Computed values

DFT-HSE06 run on cesium scandium bromide (Cs2ScBr5) (#107) finished: computed minimum direct band gap = 4.83 eV, bandgap calculated with spin–orbit coupling (SOC) = 4.77 eV
r2SCAN+rVV10 run on Sr2InSbSe5 (Cmc21) finished: ΔEf = -1.34 eV per atom
DFT-r2SCAN run on calcium scandium palladium germanide (CaSc2Pd4Ge4) (#71) finished: reflection dip wavelength λ_dip = 660 nm, minimum reflectance of the dip = 45 %
DFT-r2SCAN run on rubidium thorium molybdenum oxide (Rb2ThMo3O12) (#15) finished: ratio of bulk modulus to shear modulus = 1.81, longitudinal wave velocity = 3.48 km/s, transverse sound velocity = 1.96 km/s, average sound velocity = 2.18 km/s, TD = 255 K, minimal lattice thermal conductivity (k_min) = 0.63 W/m-K
DFT-r2SCAN run on La2Pd2GeBi (#187) finished: mean atoms-in-molecules (AIM) basin volume for La = 23.1 Å3, mean atoms-in-molecules (AIM) basin volume for Pd = 24.3 Å3, mean atoms-in-molecules (AIM) basin volume for Ge = 25.5 Å3, mean atoms-in-molecules (AIM) basin volume for Bi = 31.0 Å3
r2SCAN+rVV10 run on C12H8Cu2N4S3 (P2/c) finished: Cu 3d orbital occupancy per atom = 9.7, VBM-referenced center of mass of the occupied Cu 3d partial DOS = -1.48 eV, C 2p orbital occupancy per atom = 2.5, VBM-referenced center of mass of the occupied C 2p partial DOS = -6.22 eV, N 2p orbital occupancy per atom = 3.5, VBM-referenced center of mass of the occupied N 2p partial DOS = -5.55 eV
DFT-r2SCAN run on intermetallic Zr2TiAu (#40) finished: ΔEf = -0.35 eV per atom
DFT-r2SCAN run on yttrium rhodium telluride (Y7Rh2Te2) (#44) finished: mean atoms-in-molecules (AIM) basin volume for Y = 20.0 Å3, mean atoms-in-molecules (AIM) basin volume for Rh = 38.9 Å3, mean atoms-in-molecules (AIM) basin volume for Te = 39.9 Å3
r2SCAN+rVV10 run on V2MoTe5Se (Cm) finished: stiffness matrix element C46 = 3.4 GPa
DFT-r2SCAN run on intermetallic ZrAl5 (#65) finished: reflectance at 450 nm = 64 %, reflectance at 550 nm = 62 %, reflectance at 633 nm = 61 %, reflectance at 650 nm = 62 %
DFT-r2SCAN run on titanium vanadium iron boride (Ti2VFe5B2) (#127) finished: EFG tensor eigenvalue Vzz for Ti = -1.47 ×10²¹ V/m², quadrupole asymmetry parameter for titanium = 0.32, Ti NQCC (absolute value) = 8.76 MHz, max. NQR freq. (Ti) = 1.86 MHz, EFG tensor eigenvalue Vzz for V = -1.11 ×10²¹ V/m², quadrupole asymmetry parameter for vanadium = 0.00
DFT-r2SCAN run on thorium iridium silicide (ThIr2Si2) (#129) finished: bandgap calculated with spin–orbit coupling (SOC) = 0.00 eV [measured: band gap = 0 eV (a metal, no gap)]
r2SCAN+rVV10 run on intermetallic Sr5In2Bi6 (#55) finished: density of states at the Fermi energy = 0.16 per eV per atom
DFT-r2SCAN run on intermetallic La8IrAg2 (#12) finished: total spin magnetization with SOC = 0.62 μB per formula unit
DFT-HSE06 run on rubidium barium zinc sulfide (Rb2BaZn2S4) (#12) finished: computed band gap Eg = 3.05 eV
DFT-r2SCAN run on intermetallic ErCuSn (#194) finished: plasma frequency = 3.34 eV, root-mean-square Fermi velocity = 5.72 ×10⁵ m/s, ρ0 × λ = 26.9 ×10⁻¹⁶ Ω m², plasma frequency along the direction where it is lowest = 2.35 eV, ωp,max = 3.74 eV, ρ × λ (best axis) = 23.0 ×10⁻¹⁶ Ω m²
DFT-r2SCAN run on intermetallic Ba3PdPt (#12) finished: average net Bader charge per Ba atom = 1.02 e, average net Bader charge per Pd atom = -1.40 e, average net Bader charge per Pt atom = -1.63 e
DFT-r2SCAN run on Mn2CrSe3S (#8) finished: mean atoms-in-molecules (AIM) basin volume for Mn = 11.3 Å3, mean atoms-in-molecules (AIM) basin volume for Cr = 10.4 Å3, mean atoms-in-molecules (AIM) basin volume for Se = 26.9 Å3, mean atoms-in-molecules (AIM) basin volume for S = 24.9 Å3
r2SCAN+U run on cadmium gallium chromium oxide (Cd2Ga3CrO8) (#166) finished: volume per atom = 11.4 Å3/atom
DFT-r2SCAN run on Co3PdSb12 (R-3) finished: Sb 5p orbital occupancy per atom = 3.3, occupied Sb 5p band centre relative to EF = -3.62 eV
DFT-r2SCAN run on PuReB2 (Pnma) finished: shortest B–B bond length = 1.81 angstrom, Re–B nearest-neighbor distance = 2.28 angstrom, Pu–B nearest-neighbor distance = 2.65 angstrom
DFT-r2SCAN run on lithium ytterbium sulfide (LiYbS2) (#166) finished: absorption cross section per unit volume of a small sphere in water from 400 to 700 nm = 3.2 μm²/μm³, absorption cross section per unit volume of a small sphere in water from 700 to 1350 nm = 7.5 μm²/μm³
DFT-r2SCAN run on nickel hafnium tin oxide (Ni2HfSnO6) (#146), Mössbauer hyperfine parameters of 119Sn finished: Sn Mössbauer isomer shift with respect to CaSnO3 or SnO2 = 0.19 mm/s, Sn quadrupole splitting = -0.22 mm/s, EFG tensor eigenvalue Vzz for Sn = 2.65 ×10²¹ V/m², quadrupole asymmetry parameter for tin = 0.00
DFT-r2SCAN run on intermetallic Mg5Ag2 (#72) finished: ΔEf = -0.11 eV per atom
DFT-r2SCAN run on intermetallic Ta2V3Mn (#194) finished: absorption cross section per unit volume of a small sphere in water from 400 to 700 nm = 9.0 μm²/μm³, absorption cross section per unit volume of a small sphere in water from 700 to 1350 nm = 2.8 μm²/μm³
DFT-r2SCAN run on titanium vanadium selenide (Ti2VSe4) (#12) finished: ΔEf = -1.29 eV per atom
r2SCAN+U shifted to the HSE06 gap run on CoBPO4(OH)2 (#152) finished: photon energy at which the direct absorption coefficient reaches 1 μm⁻¹ = 5.15 eV, computed absorption threshold measured from the band-gap energy = 0.08 eV, photon energy at which the direct absorption coefficient reaches 10 μm⁻¹ = 7.77 eV, absorption coefficient at 589 nm from direct transitions = 0.00 per μm, photovoltaic efficiency limit of a 0.5 μm film from direct optical transitions = 0.0 %
DFT-r2SCAN run on intermetallic SrZnIn (#12) finished: reflectance at 450 nm = 52 %, reflectance at 550 nm = 60 %, reflectance at 633 nm = 62 %, reflectance at 650 nm = 61 %
DFT-r2SCAN run on europium niobium oxide (Eu5Nb4O15) (#164) finished: density of states at the Fermi energy = 0.42 per eV per atom
DFT-r2SCAN run on MnGeO (#44) finished: resistivity × MFP, worst axis = 149 ×10⁻¹⁶ Ω m²
DFT-r2SCAN run on intermetallic Ni5ZnGa2 (#65) finished: ε″ (interband, 0.5 eV) = 67, ε″ (interband, 0.75 eV) = 85, ε″ (interband, 1 eV) = 65, ε″ (interband, 1.25 eV) = 49, ε″ (interband, 1.5 eV) = 36, ε″ (interband, 2 eV) = 17
DFT-r2SCAN run on intermetallic Ca3Au4In7 (#12) finished: mean atoms-in-molecules (AIM) basin volume for Ca = 15.0 Å3, mean atoms-in-molecules (AIM) basin volume for Au = 29.7 Å3, mean atoms-in-molecules (AIM) basin volume for In = 23.9 Å3